First-principles data

Task: estimate the PBEsol result for Cs5RbF6 (space group P-3m1, #164).
Answer: conduction-band effective mass 0.41 m_e

Task: estimate the PBEsol result for ordered In0.5Ga0.5Sb (space group P3m1, #156).
Answer: stiffness matrix element C44 18.98 GPa, Hill-averaged Poisson ratio 0.285, estimated Vickers hardness (empirical correlation) 3.491 GPa, longitudinal sound velocity v_l (polycrystalline) 3.698 km s⁻¹, polycrystalline shear wave velocity 2.027 km s⁻¹ and Debye temperature from elastic constants 212.9 K

Task: estimate the LDA result for CuPt (space group P4/mmm) (at 3 GPa) (remark: doubtful).
Answer: mean density of states in a window of roughly ±0.2 eV centred on E_F 0.922 states/eV per atom

Q: What does PET-MAD-S 1.6 (machine-learned potential) give for HfZr3N4 (space group P4/mmm) (+2.4% biaxial strain in the (001) plane)?
A: The energy relative to the unstrained structure is 21.24 meV atom⁻¹ and the avg. in-plane stress (+ = tension) is 11.10 GPa.

Task: estimate the PET-OMat-S (machine-learned potential) result for YPd4B (space group P6/mmm, #191).
Answer: volume 16.2 Å³ per atom

Q: What does PBEsol give for HfGeSi2O8 (space group Imm2) (at 20 GPa)?
A: The longest Hf–neighbour distance in the first coordination sphere is 2.016 Å and the relative volume change is -6.736 %.

Task: estimate the LDA result for Fe2CO (space group R-3m, #166) (no spin).
Answer: calculated band gap 0.00 eV

Q: What does PBEsol give for a 2D form of Sb2SeTe2?
A: The lattice parameter a is 4.159 Å, the average nearest-neighbor distance ⟨d_NN⟩ is 2.969 Å and the geometric thickness (center to center of the outermost atoms) is 7.019 Å.

Q: What does LDA give for Fe4P (space group Pm-3m) (remark: doubtful)?
A: The magnetic moment per atom is 1.43 μB per atom.

Q: What does BLYP give for YLuZr2O7 (space group Imma, #74) (on the lattice of LaLuZr2O7)?
A: The calculated minimum direct energy gap is 2.816 eV.

Q: What does PBE give for TiN (space group Fm-3m) (at 9 GPa)?
A: The density of states at the Fermi level is 0.416 states/eV per atom, the ⟨v_F⟩ is 7.207 10⁵ m/s, the polycrystalline shear modulus in the Voigt-Reuss-Hill approximation is 204.4 GPa, the Young's modulus (Voigt–Reuss–Hill average) is 504.3 GPa, the stiffness matrix element C11 is 670.7 GPa and the stiffness matrix element C12 is 137.7 GPa.
Experiment gives TiN (Fm-3m) at ambient pressure a Young's modulus of 340 GPa. Experiment gives TiN (cubic, Fm-3m) at ambient pressure a shear modulus of 192 GPa, a C11 of 625 GPa and a C12 of 165 GPa.

Q: What does PBEsol give for cubic Rb2MnF6?
A: The lattice parameter a is 8.464 Å, the density ρ is 3.724 g cm⁻³ and the average nearest-neighbor distance ⟨d_NN⟩ is 2.085 Å.
As measured, it has a = 8.4 Å (cubic, form listed for 70-100 C, X-ray powder diffraction) and a density of 3.73 g/cm³ (cubic, K2PtCl6 type, X-ray density).

Task: estimate the LDA result for In3P2As (space group P3m1, #156) (remark: without LO-TO splitting).
Answer: maximum zone-center phonon frequency (no LO-TO splitting) 328 cm^-1

Task: estimate the PBE result for ScGaZnO4 (space group R3m).
Answer: volume 11.7 Å³ per atom

Task: estimate the PBEsol result for Mn2Fe2Co (space group Cm) (+3.6% biaxial strain in the (001) plane, other dimensions held) (remark: doubtful).
Answer: average nearest-neighbor distance ⟨d_NN⟩ 2.440 Å, min. Fe–1NN distance 2.445 Å and longest Fe–neighbour distance in the first coordination sphere 2.540 Å

Q: What does LDA+U give for Ti2SiO6 (space group C222, #21)?
A: The calculated band gap is 3.93 eV.

Task: estimate the PBEsol result for InNbO4 (space group Cmmm) (+1% biaxial strain in the (001) plane).
Answer: volume 12.5 Å³ per atom
Measurements on unstrained InNbO4 (P2/c) find a volume of 11.96 Å³/atom (diffraction).

Task: estimate the RPBE+D3 result for CsPbF3 (space group Pm-3m, #221) (on the lattice of CsCaF3).
Answer: conduction-band effective mass 0.32 m_e

Q: What does PBE give for ZnGeN2 (space group P3m1, #156)?
A: The relative energy vs. the Pna21 polymorph is 195.1 meV atom⁻¹.

Task: estimate the PBEsol result for HfGe2SiO8 (space group P3m1, #156) (remark: doubtful).
Answer: direction-averaged hole mass m_h (harmonic mean) 1.886 m_e

Task: estimate the GLLB-SC result for PbZnSSe (space group R3m, #160).
Answer: conduction-band effective mass 0.50 m_e

Task: estimate the HSE06@PBE result for ordered Ga0.75Al0.25As (space group I-42m, #121) (+2% uniaxial strain along [100]).
Answer: calculated band gap 1.37 eV
In experiments on Ga0.75Al0.25As (alloy, F-43m), the band gap is 1.81 eV (film, 300 K, direct, reflectivity).

Q: What does PBE+D3(BJ) give for Na2H2PCl (space group Pm)?
A: The first-shell ⟨d⟩ at the Na site is 2.538 Å.

Q: What does PBE give for ordered Hf0.25Ti0.25Zr0.5S2 (space group C222, #21) (+3% biaxial strain in the (100) plane, other dimensions held)?
A: The conduction-band effective mass is 0.27 m_e.